Computed values

Crystal, Symmetry, Case, Functional, Remark, Result, observed
TaNbMo8, Cmmm, +2% biaxial strain in the (001) plane, HSE06, -, calculated band gap 0.0 eV, -
HfZr2Cu, P4/mmm, +0.8% biaxial strain in the (001) plane, r²SCAN, -, "density of states within about 0.2 eV of the Fermi level 0.814 states/eV per atom; mean Fermi velocity 2.866 10⁵ m/s; energy relative to the unstrained cell 1.220 meV/atom; mean in-plane stress, positive in tension 1.109 GPa", -
Zn2Al, C2/m, -, r2SCAN+SOC, -, formation energy 0.0 eV/atom, -
AgSnSb, #216, -, r²SCAN, -, formation energy 0.1 eV/atom, -
Ruddlesden-Popper Ba2SnO4, I4/mmm, -0.5% uniaxial strain along [001], GGA-PBEsol, -, volume 16 Å³/atom, unstrained Ba2SnO4 (I4/mmm): volume = 16.17 Å³/atom (diffraction)
In3Ga2P2As3, C2, -, GGA-PBEsol, without LO-TO splitting, highest zone-center phonon 341 cm-1, -
Rb5NaO2Te, P4/mmm, -, r²SCAN, -, electron effective mass 0.43 m_e, -
SrB2Se4, #66, -, TASK, -, calculated band gap 2.7 eV, -